r²SCAN+SOC predicts that tetragonal zirconium ruthenium germanide (Zr2RuGe2) [P4/mbm, no. 127] (uniaxial strain ∥ [110]: -0.5%) has a density of states within about 0.2 eV of the Fermi level of 0.303 states/eV per atom, an energy relative to the unstrained cell of 0.375 meV/atom and a uniaxial stress, positive in tension of -1.342 GPa.
DFT (PBEsol) predicts that CaIrGaSn [Cmc21] (at 1 GPa) has a volume of 19.9 Å³/atom.
MACE-MPA-0 (machine-learned potential) predicts that orthorhombic intermetallic ZrTaMo6 [Amm2, no. 38] has a bulk modulus of 269 GPa.
In experiments on unstrained CoO (Fm-3m), the ordered moment is 3.8 μB (for Co, bulk). DFT-LDA predicts that rock-salt cobalt(II) oxide [Fm-3m, no. 225] ((110) biaxial strain, ε∥ = +1.6%, ε⊥ = 0) (remark: not the ground state) has a density of states within about 0.2 eV of the Fermi level of 2.064 states/eV per atom, a mean Fermi velocity of 1.478 10⁵ m/s, a spin polarisation near the Fermi level of -67.94 % and a largest spin moment on one atom of 2.253 μB.
GAM gives trigonal Mg3Cd3S4Se2 [P3m1, no. 156] a volume of 26.4 Å³/atom.
HSE06 hybrid DFT gives orthorhombic Ga6AsP5 [C222, no. 21] (uniaxial strain ∥ [010]: +1.6%) a theoretical band gap of 2.13 eV.
r²SCAN+D3(BJ) predicts that triclinic C16H11IS [P1, no. 1] (remark: doubtful) has a hole mass (harmonic mean over directions) of 5.992 m_e.
vdW-DF2 predicts that rhombohedral VWS3Se [R3m, no. 160] (with the lattice vectors of NbWS3Se) has a density of states within about 0.2 eV of the Fermi level of 0.261 states/eV per atom, a spin polarisation near the Fermi level of -73.13 % and a largest spin moment on one atom of 0.935 μB.
PET-OMAD-S (machine-learned potential) gives InGa3N2As2 [P3m1] a volume of 17.8 Å³/atom.
DFT (PBEsol) gives tetragonal manganese silver gallium telluride (MnAgGa2Te4) [I-42m, no. 121] a transverse speed of sound in a polycrystal of 1.388 km/s and an elastic Debye temperature of 150.3 K.
In the lab, TaRh3 (Pm-3m) shows a volume of 14.38 Å³/atom (diffraction). HSEsol gives tetragonal intermetallic TaRh3 [I4/mmm, no. 139] a volume of 14.0 Å³/atom.
PBEsol+DMFT predicts that tetragonal iron gallium silicide (Fe5Ga2Si) [I4/mmm, no. 139] has a largest lasting moment of a d shell in the paramagnet of 2.119 μB, a largest instantaneous moment of a d shell of 2.462 μB and a mass enhancement of the quasiparticles of 1.776.